Calculated properties

crystal & space group & system & method & remark & theoretical band-gap energy [eV] & expt. \\
\hline
MoLaO4 & C2/c & - & HSE & - & 1.4 & - \\
keutschite (Cu2AgAsS4) & - & - & HSE & - & 1.5 & - \\
SrCaMgP2 & Cmc21 & - & DD-r2SCANH with spin-orbit coupling & - & 2.1 & - \\
double perovskite TaScBa2O6 & Fm-3m & - & HSE & - & 4.7 & band gap = 4.66 eV (powder, diffuse reflectance) \\
RbPbAsO4 & P21/m & - & HSE & - & 4.3 & - \\
ZnSc2S4 & Fd-3m & - & DD-r2SCANH with spin-orbit coupling & - & 1.8 & band gap = 2.1 eV (powder, 300 K, optical) \\
La2N2S & C2/m & - & r²SCAN & - & 0.2 & - \\
BeCu2GeSe4 & I-42m & - & HSE & - & 0.7 & - \\
GaSiTe & R-3m & - & HSE & - & 1.2 & - \\
SmScO3 & Pnma & - & HSE & 4f levels left out & 6.2 & SmScO3 (Pnma): optical gap = 5.55 eV (from extrapolating the direct absorption edge, at an unstated temperature, by spectroscopic ellipsometry, on a film) \\
Ti3ZrSr4O12 & I4mm & - & HSE & - & 3.7 & - \\
Al4SiO8 & C2/m & - & HSE & - & 6.6 & Al4SiO8 (mullite, Pbam): band gap = 7.7 eV (single crystal, 2:1-mullite) \\
Sn2TiO4 & P42/mbc & start: r²SCAN & GW (G₀W₀@r2SCAN) & - & 2.5 & optical gap = 1.5 eV (roughly, the onset of the photovoltage, at an unstated temperature, by surface photovoltage spectroscopy, on a powder) \\
rhombohedral neodymium aluminum borate & - & - & r2SCANh & 4f levels left out & 6.9 & - \\
Ga2Ag2SeS3 & C2 & - & HSE & - & 2.1 & - \\
zinc aluminate spinel & Fd-3m & - & an optimally tuned hybrid with spin-orbit coupling & - & 7.5 & - \\
příbramite (copper antimony diselenide) & Pnma & - & HSE & - & 1.2 & band gap = 1.09 eV \\
SrSn3Se4 & Cmmm & - & HSE & without spin-orbit coupling & 0.1 & - \\
CuHg2InS4 & I-42m & - & HSE & - & 0.7 & - \\
GdI2Br & C2/m & - & HSE & - & 4.0 & - \\
BiScO3 (bismuth scandate) & R3c & - & DD-r2SCANH with spin-orbit coupling & - & 4.4 & - \\
Sr4Ba3O7 & R-3m & - & HSE & - & 4.1 & - \\
BeZn2O3 & Cmc21 & - & r2SCAN+rVV10 & - & 2.7 & - \\
Ga2BaSiS6 & P1 & - & G0W0 with spin-orbit coupling & - & 4.3 & Ga2BaSiS6 (trigonal, R3): band gap = 3.75 eV \\
Zn2Cr5P6O24 & P-1 & - & HSE & - & 2.3 & - \\
La2Ni2Rh & Immm & - & r²SCAN & - & 0.0 & - \\
AgCu4Pt3 & Pmmm & - & r²SCAN & - & 0.0 & - \\
Ca2K2Ge2O7 & P-31m & - & HSE & - & 5.6 & - \\
Ti3SiO8 & P-43m & - & HSE & - & 3.8 & - \\
AgGaGeS4 & I-4 & - & r²SCAN & - & 2.3 & AgGaGeS4 (Fdd2): band gap = 2.8 eV \\
NbI2Br2 & Immm & - & TASK & - & 1.3 & - \\
CdMg4Se5 & Cmc21 & - & r2SCAN+rVV10 & - & 2.7 & - \\